DFT results

Q: What does r²SCAN give for hexagonal Au5Rb (P6/mmm)?
A: The density is 13.47 g/cm³, the cohesive energy is 3.19 eV/atom and the states at Fermi level is 0.223 per eV per atom.

Q: What does r2SCAN+rVV10 give for the (201) tetragonal InSr2Sb2F surface (P42/mcm)?
A: The surface energy is 0.58 J/m².

Task: estimate the r²SCAN result for the (001) monoclinic Eu2Te4O11 surface (C2/c).
Answer: ionization energy 5.64 eV

Q: What does HSE06, as a correction to r2SCAN+rVV10 give for the (001) tetragonal Al2Ga2Zn15HgS16Cl12 surface (P-4)?
A: The ionisation energy by HSE06 at the most stable face is 6.65 eV and the electron affinity by HSE06 is 3.93 eV.

Q: What does HSE give for high-temperature WLa2O6?
A: The formation energy is -3.10 eV per atom.
As measured, WLa2O6 (phase not stated) has a formation enthalpy of -2807 kJ/mol.

Task: estimate the revTPSS result for orthorhombic Ni4GeSi (Pmn21).
Answer: density 8.47 g/cm³ and states at Fermi level 0.51 per eV per atom

Q: What does a calculation of effective masses (r2SCAN on HSE06's structure, without spin-orbit coupling) give for Li5Ga4Al11O10N10 (Pmc21)?
A: The density-of-states mass of the holes is 2.43 mₑ, the mean hole mass is 1.16 mₑ, the electrons' least distance to the next band, among the states near their edge is 0.81 eV, the electron mass in the heaviest direction is 0.41 mₑ, the electrons' distance to the next band at their edge is 1.27 eV and the holes' least distance to the next band, among the states near their edge is 0.05 eV.

Q: What does r²SCAN give for orthorhombic AuPd3S4 (Pmmm)?
A: The density is 6.83 g/cm³, the energy above competing phases is 28 meV/atom, the cohesive energy is 3.80 eV/atom and the states at Fermi level is 0.28 per eV per atom.

Task: estimate the r²SCAN result for orthorhombic TaO5As (Pnma).
Answer: formation energy -2.21 eV per atom

Task: estimate the r²SCAN result for hexagonal Ni5FeGe3 (P63/mcm).
Answer: shear modulus 43 GPa and Young's modulus 119 GPa

Task: estimate the r²SCAN result for jeppeite (Ti6K2O13).
Answer: volume 12.7 Å³ per atom
Measurements on Ti6K2O13 (C2/m) find a volume of 12.73 Å³/atom (diffraction).

Q: What does r²SCAN give for hexagonal AuMgCs2As (P63/mmc)?
A: The density is 4.87 g/cm³, the energy above competing phases is 130 meV/atom and the cohesive energy is 2.39 eV/atom.

Task: estimate the r²SCAN result for trigonal Ga8In3GdF36 (P321).
Answer: density 4.71 g/cm³, energy above competing phases 33 meV/atom and cohesive energy 4.34 eV/atom

Q: What does r2SCAN+rVV10 give for orthorhombic AlAgS2 (Pmc21)?
A: The shear modulus is 20 GPa and the Young's modulus is 55 GPa.

Q: What does r2SCAN+rVV10 give for the (100) orthorhombic Sb2TeSe5 surface (Cmcm)?
A: The surface energy is 0.16 J/m².

Task: estimate the r²SCAN result for the (111) surface of Mg4Ir7As6 (Im-3m).
Answer: surface energy 1.09 J/m²

Task: estimate the r2SCAN+U result for monoclinic V13O33 (Cm).
Answer: volume 15.0 Å³ per atom

Q: What does r2SCAN+U give for rhombohedral Al3CuO6 (R-3)?
A: The bulk modulus is 240 GPa.

Q: What does an estimate of Ce³⁺'s light (PBEsol ΔSCF and a learned potential's force constants, scaled to measurement) give for hexagonal Gd2Cs3I9 (P63/mmc)?
A: The estimated energy of Ce³⁺'s 5d-4f emission is 2.72 eV.

Q: What does HSE give for orthorhombic Lu2Ca4O7 (Cmcm)?
A: The calculated least direct gap is 5.35 eV.

Task: estimate the r²SCAN result for rhombohedral Ni7Yb3B2 (R-3m).
Answer: magnetic moment 0.01 μB per atom

Task: estimate the rev-vdW-DF2 result for tetragonal Bi2OS2 (P4/nmm).
Answer: formation energy -0.75 eV per atom

Q: What does r²SCAN give for the (101) triclinic NbTa11GaBi3O36 surface (P1)?
A: The surface energy is 0.89 J/m².

Q: What does HSE give for tetragonal Ga3Cu3Si5P8S4 (I-4)?
A: The formation energy is -0.45 eV per atom.

Q: What does r²SCAN give for the (0001) hexagonal Pd2RhCa3Sr3 surface (P-62m)?
A: The surface energy is 0.63 J/m².

Q: What does DD-r2SCANH give for CaBe5N4 (I-4)?
A: The excess of the least direct gap over the band gap by DD-r2SCANH is 0.64 eV.

Task: estimate the r2SCAN+U (on a learned potential's structures, which DFT didn't relax again where its forces were small, with any size correction from that potential's own relaxations) result for orthorhombic Ta2Ti2O9 (Cmmm) (ion: O, by: vacancy, directions: 1) (remark: here with no correction for the supercell's size).
Answer: migration barrier for O by vacancies along the easiest path 0.85 eV

Q: What does r²SCAN give for trigonal W7Y4Li2O22 (P3)?
A: The magnetic moment is 0.00 μB per atom.

Task: estimate the r²SCAN result for monoclinic Ta5ZrC5 (C2/m).
Answer: volume 12.2 Å³ per atom

Task: estimate the revTPSS result for Ni3GaGeSi4 (P3m1).
Answer: magnetic moment 0.00 μB per atom

Q: What does r2SCAN+rVV10 give for cubic Sc4SbAs3 (Pm-3m)?
A: The volume is 21.6 Å³ per atom.

Q: What does r²SCAN give for orthorhombic Hf3S (Cmcm)?
A: The density is 12.57 g/cm³, the energy above competing phases is 94 meV/atom, the cohesive energy is 6.34 eV/atom and the states at Fermi level is 0.56 per eV per atom.